When CB4Cl6O (R3m) (at 1 GPa) is calculated with HSE06+D3, the a is 10.81 Å, the c-axis length is 7.326 Å, the ρ is 1.907 g/cm3, the ⟨dNN⟩ is 1.609 Å, the minimum first-shell distance around B is 1.498 Å and the largest B–ligand distance in the first coordination shell is 1.745 Å. As measured, CB4Cl6O (R3m) at ambient pressure has a = 11.15, c = 7.586 Å (292 K, diffraction).

When Sc2Te3 (Fddd) (at 1.5 GPa) is calculated with HSE06, the a is 8.190 Å, the unit-cell parameter b is 11.58 Å, the c-axis length is 24.50 Å, the ρ is 5.407 g/cm3, the ⟨dNN⟩ is 2.889 Å and the minimum first-shell distance around Sc is 2.885 Å. As measured, Sc2Te3 (Fddd) has a = 8.222, b = 11.629, c = 24.608 Å (298 K, diffraction, on the paper's own axes). As measured, Sc2Te3 (hexagonal) at ambient pressure has a density of 5.29 g/cm³ (298 K).

When ordered In₀.₆₂₅Ga₀.₃₇₅Se (P3m1) (+2% [11-20] uniaxial strain) is calculated with r²SCAN+D3(BJ), the a is 3.919 Å, the c-axis length is 33.19 Å, the ρ is 5.258 g/cm3, the ⟨dNN⟩ is 2.568 Å, the minimum first-shell distance around Se is 2.500 Å and the largest Se–ligand distance in the first coordination shell is 2.629 Å.

When Mo₃ReS₆Te₂ (Cm) (at 6 GPa) is calculated with r²SCAN+D3(BJ), the a is 25.10 Å, the unit-cell parameter b is 3.173 Å, the c-axis length is 5.526 Å, the ρ is 7.082 g/cm3, the ⟨dNN⟩ is 2.427 Å and the minimum first-shell distance around Re is 2.350 Å.

When LaYbH₂O₄ (Pm) (under biaxial strain of -0.8% in the (100) plane) is calculated with HSE06, the a is 4.355 Å, the unit-cell parameter b is 3.689 Å, the c-axis length is 6.098 Å, the ρ is 6.743 g/cm3, the ⟨dNN⟩ is 1.619 Å and the minimum first-shell distance around Yb is 2.235 Å.

We ran r²SCAN on chalcopyrite CdGeP2 (I-42d) and found that its a is 5.761 Å, its c-axis length is 10.83 Å, its ρ is 4.563 g/cm3 and its ⟨dNN⟩ is 2.394 Å. In the lab, it shows a = 5.741, c = 10.775 Å (chalcopyrite, 298 K) and a density of 4.62 g/cm³ (chalcopyrite, from lattice constants).

When FeTaTe₃ (P2₁/m) (FM spin arrangement) is calculated with rev-vdW-DF2, the a is 7.489 Å, the unit-cell parameter b is 3.556 Å, the c-axis length is 10.03 Å, the ρ is 8.196 g/cm3, the ⟨dNN⟩ is 2.668 Å and the β angle of the conventional unit cell is 110.0 deg.

When RuAgCu₂ (P2/m) (under biaxial strain of +3.6% in the (001) plane) is calculated with r²SCAN, the a is 4.872 Å, the unit-cell parameter b is 2.637 Å, the c-axis length is 4.849 Å, the ρ is 9.801 g/cm3, the ⟨dNN⟩ is 2.637 Å and the minimum first-shell distance around Cu is 2.637 Å.

We ran r²SCAN+rVV10 on HfTiSe₂Te₂ (P3m1) (at 1.5 GPa) and found that its a is 3.736 Å, its c-axis length is 12.61 Å, its ρ is 6.966 g/cm3, its ⟨dNN⟩ is 2.669 Å and its mean bond length between the Hf site and its 6 nearest neighbours is 2.746 Å.

We ran r²SCAN on TlSe-type In₀.₅Ga₀.₅Se (I4/mcm) (under biaxial strain of +1.2% in the (001) plane) and found that its a is 8.218 Å, its c-axis length is 6.302 Å, its ρ is 5.345 g/cm3, its ⟨dNN⟩ is 2.613 Å, its minimum first-shell distance around Ga is 2.433 Å and its largest Ga–ligand distance in the first coordination shell is 2.433 Å. As measured, unstrained In0.5Ga0.5Se (I4/mcm) has a = 8.051, c = 6.317 Å (X-ray diffraction).

When Pt2Zn4AlSi (P-6m2) is calculated with r²SCAN, the a is 4.186 Å, the c-axis length is 8.040 Å, the ρ is 9.619 g/cm3 and the ⟨dNN⟩ is 2.527 Å.

When C2N4O4Se3 (C2/c) is calculated with r²SCAN+D3(BJ), the a is 13.98 Å, the unit-cell parameter b is 8.681 Å, the c-axis length is 8.624 Å, the ρ is 3.049 g/cm3, the ⟨dNN⟩ is 1.442 Å and the β angle of the conventional unit cell is 127.5 deg.

When Mg₂Hg₃SSe₄ (R3m) is calculated with r²SCAN, the a is 4.273 Å, the c-axis length is 52.14 Å, the ρ is 6.032 g/cm3 and the ⟨dNN⟩ is 2.593 Å.

When gamma-GeSe (P6₃mc) is calculated with rev-vdW-DF2, the a is 3.789 Å, the c-axis length is 15.47 Å, the ρ is 5.235 g/cm3 and the ⟨dNN⟩ is 2.577 Å. Experiment gives GeSe (P63mc) a = 3.73 Å (nanostructure, electron diffraction and STEM). Experiment gives GeSe (orthorhombic, Pnma) a density of 5.52 g/cm³.

When PtCo₄Ni₃ (Pmm2) (under biaxial strain of -2% in the (010) plane) is calculated with PBEsol, the a is 2.474 Å, the unit-cell parameter b is 3.588 Å, the c-axis length is 9.826 Å, the ρ is 11.55 g/cm3, the ⟨dNN⟩ is 2.377 Å and the minimum first-shell distance around Pt is 2.474 Å.

When Pt5SSe8Te (P3m1) (+0.75% biaxial strain in the (0001) plane) is calculated with r²SCAN+D3(BJ), the a is 3.773 Å, the c-axis length is 25.54 Å, the ρ is 9.321 g/cm3, the ⟨dNN⟩ is 2.523 Å, the minimum first-shell distance around Pt is 2.457 Å and the largest Pt–ligand distance in the first coordination shell is 2.620 Å.